First-principles data

We ran phonons alone in PBEsol, with the spins held in order, at 300 K on tetragonal MnNiAs (P4/nmm) (remark: relaxed again to a volume 8% smaller than its try's) and found that its phonon-limited mean free path of electrons at 300 K is 3.2 nm and its phonon-limited resistivity at 300 K is 52.21 μΩ cm.
We ran r2SCAN+rVV10 on rhombohedral La3Mg2P2Se2 (R-3m) and found that its bulk modulus is 75 GPa.
We ran r²SCAN on triclinic Tb4Hf3O12 (P-1) and found that its density is 9.06 g/cm³ and its energy above competing phases is 13 meV/atom.
We ran r²SCAN on tetragonal KSbO(OH)4 (P4/m) and found that its density-of-states mass of the electrons is 0.42 mₑ, its density-of-states mass of the holes is 13.34 mₑ, its electrons' least distance to the next band, among the states near their edge is 2.39 eV, its electron mass in the lightest direction is 0.42 mₑ, its electron mass in the heaviest direction is 0.44 mₑ and its distance from the electrons' edge to the other spin's is 0.00 eV.
When tetragonal Zr4O5N2 (I4cm) is calculated with HSE, the calculated least direct gap is 3.78 eV, the calculated band gap with spin-orbit coupling is 3.62 eV, the density is 6.04 g/cm³ and the energy above competing phases is 15 meV/atom.
When monoclinic Rb3HgO(PO4) (Cm) is calculated with r²SCAN, the shear modulus is 5 GPa and the Young's modulus is 12 GPa.
We ran r²SCAN on cubic IrSbTe (100) (P213) and found that its ionization potential is 4.98 eV.
We ran r²SCAN on tetragonal Sr3CaAl2Ir2SbAsO6 (P4mm) and found that its volume is 15.2 Å³ per atom.
When trigonal MgSi9C9 (0001) (P3m1) is calculated with GGA-PBEsol (remark: may be polar), the surface energy is 1.85 J/m².
When Cs2Nd2(SeO3)(TeO3)I4 (P1) is calculated with HSE, the density is 4.81 g/cm³ and the energy above competing phases is 68 meV/atom.
We ran r2SCAN+D4 on rhombohedral WMo6 (10-11) (R-3m) and found that its work function is 3.96 eV.
We ran r²SCAN on orthorhombic Cu2SCl (Pmn21) and found that its formation energy is -0.46 eV per atom.
When orthorhombic GdAuO3 (Pbcm) is calculated with r²SCAN, the density is 9.70 g/cm³, the energy above competing phases is -28 meV/atom and the cohesive energy is 5.23 eV/atom.
When monoclinic Mn2V3F10 (C2/m) (temperature: 300) is calculated with r2SCAN+U (remark: without scattering by spins), the lattice thermal conductivity in its best direction at 300 K by the Boltzmann equation in r2SCAN+U is 8.90 W/(m K), the mean lattice thermal conductivity with one isotope of each element at 300 K by the Boltzmann equation in r2SCAN+U is 5.65 W/(m K), the lattice thermal conductivity along a at 300 K by the Boltzmann equation in r2SCAN+U is 4.09 W/(m K), the lattice thermal conductivity along b at 300 K by the Boltzmann equation in r2SCAN+U is 8.90 W/(m K) and the lattice thermal conductivity along c at 300 K by the Boltzmann equation in r2SCAN+U is 4.12 W/(m K).
We ran r²SCAN on orthorhombic RuO(OH) (Pmn21) and found that its calculated band gap is 0.00 eV.
We ran r2SCAN+U on monoclinic CuO (C2/c) and found that its largest atomic moment is 0.64 μB, its magnetisation is 0.00 T and its lead of parallel spins over the best other order is -25 meV per magnetic atom. Measurements on CuO (C2/c) find an ordered moment of 0.64 μB (for Cu).
We ran r²SCAN on orthorhombic Ca8Mg2NiPt (Imm2) and found that its shear modulus is 12 GPa and its Young's modulus is 33 GPa.
We ran rev-vdW-DF2 on rhombohedral NF3 (R3m) and found that its volume is 16.3 Å³ per atom.
When monoclinic Ag2ZnSnTeS3 (Cm) is calculated with HSE, the calculated least direct gap is 0.90 eV.
When tetragonal KAgAl2Te4 (I41/acd) is calculated with r²SCAN, the density is 4.23 g/cm³, the energy above competing phases is 59 meV/atom and the cohesive energy is 3.14 eV/atom.
We ran r²SCAN on tetragonal RbTeO3 (112) (I4mm) and found that its surface energy is 0.38 J/m².
We ran r2SCAN+rVV10 on tetragonal RbAlTe2 (I4/mcm) and found that its net magnetic moment is 0.00 μB per atom.
We ran r2SCAN+rVV10 on trigonal Ca2YS3 (10-12) (P-3m1) and found that its surface energy is 0.73 J/m².
When monoclinic NaAuO2 (C2/m) is calculated with HSE, the calculated least direct gap is 3.39 eV.